First-principles data

HSE06 gives BaCaTe₃Zn in Cmcm, #63 a computed E_gap of 2.1 eV.
PBEsol predicts that Sr2RhAl in R3m has a computed E_gap of 0.0 eV.
HSE06 predicts that BeCu2BrCl3 in Cm (-2.4% biaxial strain in the (010) plane) has a computed E_gap of 3.9 eV.
HSE06 gives Co₈LuYb₃ in P4̄m2, #115 a computed E_gap of 0.0 eV.
HSE06 gives Sr2Ca2Mg2P2BiSb in Cm a computed E_gap of 1.3 eV.
HSE06 gives HfSnGe2O8 in C2/m a computed E_gap of 3.7 eV.
DD-RSH-CAM gives Y2ScInN4 in Pmmm (at 10 GPa) a computed E_gap of 1.7 eV.
HSE06 gives ordered Cd₀.₅Mg₀.₅Se₀.₂₅Te₀.₇₅ in Pmm2, #25 a computed E_gap of 2.1 eV.
r²SCAN0 gives orthorhombic CuGeO₃ in Pmma, #51 (remark: not the ground state) a computed E_gap of 4.5 eV. Experiment gives it an optical gap of 3.5 eV (roughly, at an unstated temperature, from the absorption edge).
HSEsol+SOC predicts that Hf₂RhZr in P4/mmm, #123 has a computed E_gap of 0.0 eV.
HSE06 gives Al₂HfZn in Cmmm, #65 a computed E_gap of 0.0 eV.
HSE06 predicts that CaGa₄P₄S in R3m, #160 has a computed E_gap of 1.8 eV.